First-principles data

According to PBE, tetragonal Ca$_{7}$Mn$_{4}$Ga$_{4}$Sn$_{9}$ in P4/m, No. 83 has a magnetic moment per atom of 0.5 Bohr magnetons per atom.
According to SCAN, orthorhombic CuSe (copper(II) selenide) in Cmcm, No. 63 (remark: doubtful: it includes the strain energy of another functional's geometry) has a ΔE (vs. P63/mmc phase) of -5.43 meV atom⁻¹.
At the PBEsol level, monoclinic In$_{4}$PAs$_{2}$Sb in Cm, No. 8 (remark: doubtful) shows a Debye temperature from elastic constants of 233.5 K.
At the PBE level, trigonal RhCo in P$\bar{3}$m1, No. 164 (+0.5% [11$\bar{2}$0] uniaxial strain) shows a mean strain normal to the load axis of -0.136 %.
At the revPBE level, CuAu-I ordered InGaAs2 in P-4m2 (+1.5% biaxial strain in the (001) plane, other dimensions held) (remark: without LO-TO splitting) shows a top zone-centre optical mode of 217 cm^-1.
According to MACE-MPA-0 (machine-learned potential), Ruddlesden-Popper La$_{2}$CoO$_{4}$ in I4/mmm, No. 139 has a bulk modulus B of 132 GPa.
At the WC level, trigonal TiO$_{2}$ (titanium dioxide) in P3$_{1}$21, No. 152 (-1% [0001] uniaxial strain) (remark: doubtful: the cells may differ in a second way, such as a distortion that only some of them made, so their differences needn't come from the stated change) shows a mean atomic volume of 17 Å³ per atom. Measurements on unstrained TiO2 (P42/mnm) find a volume of 10.40 Å³/atom (diffraction).
At the MEAM (force field) level, hexagonal CoFe in P$\bar{6}$m2, No. 187 (biaxial ε$_{∥}$ = -1.5%, (0001) plane) shows an energy difference ΔE with respect to the unstrained lattice of 5.732 meV atom⁻¹ and an average in-plane stress (tensile positive) of -5.546 GPa.
According to PET-OMat-S (machine-learned potential), beta-diniobium nitride (biaxial ε$_{∥}$ = -2.4%, (0001) plane) has a mean atomic volume of 14 Å³ per atom.
At the PET-OMAD-S (machine-learned potential) level, Si5C3Ge2 in R3m shows a softest optical mode frequency at q = 0 (negative if unstable) of 70.34 cm^-1.
According to r²SCAN, rhombohedral Ba$_{3}$AsPO$_{8}$ in R3m, No. 160 has an electron band mass of 0.53 m0.
At the rSCAN level, a 2D sheet of GeSb$_{2}$Te$_{4}$ (GST124) (uniaxial strain ε$_{xx}$ = +1%, x ∥ shortest lattice vector) (remark: doubtful) shows an E$_{vac}$ − E$_{VBM}$ of 4.8 eV.
According to PBE+D3(BJ), monoclinic VSn$_{2}$S$_{2}$Se$_{4}$ in Cm, No. 8 (biaxial ε$_{∥}$ = +0.75%, (001) plane) has an a of 19.73 Å, a lattice constant b of 3.668 Å, a unit-cell edge length c of 5.620 Å, a ρ of 5.458 g/cm^3, an average nearest-neighbour interatomic distance of 2.553 Å and a distance from vanadium to the closest atom in its first coordination shell of 2.395 Å.
At the PBE+U level, tetragonal EuCo$_{4}$Ni$_{6}$Si$_{2}$ in P4/nmm, No. 129 shows a maximum atom-resolved spin moment of 6.640 μ_B.
At the SCAN level, AuInO2 in R-3m (-2% uniaxial strain along [11-20]) shows a computed electronic band gap of 0.0 eV.
According to r²SCANh, orthorhombic WO$_{3}$ (tungsten trioxide) in Cmcm, No. 63 has a computed direct band gap of 2.776 eV. Experimentally, WO3 (P21/c) has a smallest direct gap of 3.5 eV (direct optical gap, photoelectrochemical).